Computed values

formula; symmetry; case; functional; remark; result; experimental value
zinc selenide (ZnSe); P3m1; +1% isotropic strain within the (0001) plane; PBEsol; -; lowest zone-centre optic mode frequency (negative when imaginary) 25.46 cm-1; -
K2VI3F; Immm; -; HSE06; -; total magnetic moment per atom 0.4 μ_B/atom; -
F3HLi4; Pm-3m; +0.75% [110]/[001] shear strain; HSE06; -; calculated E_gap 8.6 eV; -
CoF6Ru; R-3; 3 GPa; r2SCAN+rVV10; -; total magnetic moment per atom 0.6 μ_B/atom; -
CsMg4PAs2; P4/mmm; +1% biaxial strain in the (100) plane; HSE06; without LO-TO splitting; highest Γ-point phonon frequency 321 cm-1; -
Ba2Pt; R-3m; -; r²SCAN; -; "product of resistivity and electron mean free path in the ab plane 39.63 10⁻¹⁶ Ω m²; bulk resistivity × MFP, c direction 33.71 10⁻¹⁶ Ω m²"; -
Ni2Pd7; Fmmm; -; PBEsol; -; mean atomic volume 14 Å³/atom; -
Lu2GaAl2N5; I-4m2; -; r²SCAN; -; "ρ_calc 6.989 g cm⁻³; average nearest-neighbor distance 1.997 angstrom; lattice parameter along the a axis 3.326 angstrom; cell length c 23.35 angstrom; ⟨d⟩ from the Lu site to its 4 NNs 2.159 angstrom"; -
Cl6LiRbSn; P312; -1.6% isotropic strain within the (0001) plane; r²SCAN; -; calculated E_gap 3.6 eV; -
AlIn2N5Sc2; C2/m; -; PET-OMat-S (machine-learned potential); without LO-TO splitting; highest Γ-point phonon frequency 607 cm-1; -
Cl6GeRbSc; P312; -; PBEsol; -; static dielectric constant ε0 11; -
gallium telluride (GaTe); R-3m; -; rVV10; without LO-TO splitting; highest Γ-point phonon frequency 266 cm-1; GaTe (monoclinic layered, C2/m): highest zone-centre phonon = 280 cm⁻¹ (300 K, Raman spectroscopy)